First-principles data

beta-W-type InNb3 (+2% biaxial strain parallel to (001)) was studied in DFT-PBEsol, where its DOS within ~0.2 eV of EF equals 1.524 states/eV per atom, its strain energy equals 9.986 meV atom⁻¹ and its mean in-plane stress (negative in compression) equals 4.751 GPa.
Within PET-MAD-S 1.6 (machine-learned potential), AgAuGa2Se4 [C2, no. 5] is found to have an atomic volume of 24.7 Å3/atom.
Within DFT-HSE06, CoMn2O4S2 [Cm, no. 8] (under uniaxial strain of +1.6% in the [010] direction) is found to have a DOS within ~0.2 eV of EF of 0.195 states/eV per atom, a near-EF spin polarization of 26.22 % and a largest local spin magnetic moment μ_spin of 2.943 μ_B.
Ga2SeTe [Ima2, no. 46] (+3% biaxial strain parallel to (001)) was studied in evGW0@r²SCAN, where its calculated energy band gap equals 0.83 eV. When GaTe0.5Se0.5 (alloy, monoclinic, C2/m) is measured, the band gap is 1.8 eV (nanostructure, photoluminescence).
Within HSE03, LiPt2 [Fd-3m, no. 227] (remark: doubtful) is found to have a DOS within ~0.2 eV of EF of 0.300 states/eV per atom.
Ca2Ga4LaSi4Y [C2/m, no. 12] was studied in SOGGA11 (remark: doubtful: it includes the strain energy of another functional's geometry), where its ΔEf equals -0.61 eV/atom.
ScPd [Cmmm] was studied in SCAN, where its DOS within ~0.4 eV of EF equals 0.590 states/eV per atom.
AlLuO8Ta2 [P2, no. 3] was studied in HSE06+BSE (remark: doubtful), where its EB of the lowest-lying direct exciton equals 0.778 eV and its photon energy of the first optically allowed exciton resonance equals 4.840 eV.
Within HSE06+D3, CH4N2Se [P-42_1m, no. 113] (remark: doubtful) is found to have a mh* (harmonic average over directions) of 2.229 m_0.
Within DFT-r2SCAN, Ga5N4P [I-4m2, no. 119] is found to have a lattice parameter a of 3.335 Å, a c-axis length of 23.25 Å, a density ρ of 5.597 g/cc, an average nearest-neighbor distance of 2.010 Å, a minimum distance from P to its nearest neighbors of 2.252 Å and a maximum distance from P to its first-shell neighbors of 2.252 Å.
BaCl6Ni [R-3m, no. 166] (P = 4 GPa) was studied in WC, where its reflectance (589 nm) equals 25.32 %, its refractive index at 589 nm equals 1.468, its absorption index k at 589 nm equals 1.331, its refractive index at 193 nm equals 2.261 and its absorption index k at 193 nm equals 0.359.
Within DFT (LDA), BaNiSi [P213] is found to have a calculated energy band gap of 0.00 eV.